{"compound": "LaInO3", "space_group": "P63/mmc", "system": "at 16 GPa", "method": "DFT-HSE06", "atomic volume [Å^3/atom]": 14.2, "measured": "LaInO3 (Pnma) at ambient pressure: volume = 13.97 Å³/atom (295 K, diffraction)"}
{"compound": "CdSn₃O₄", "space_group": "Amm2, No. 38", "system": "(001) biaxial strain, ε = +2%", "method": "vdW-DF2", "elastic strain energy [meV per atom]": 5.111, "average in-plane normal stress (+ tensile, − compressive) [GPa]": 1.907}
{"compound": "MgNi₂B₂", "space_group": "I4/mmm, No. 139", "method": "MACE-MPA-0 (machine-learned potential)", "formation energy from the elements [eV/atom]": -0.27}
{"compound": "Ti₃NbAl₂Ru₆", "space_group": "C2/m, No. 12", "method": "BLYP", "density of states within about 0.4 eV of the Fermi energy [states/eV per atom]": 0.348}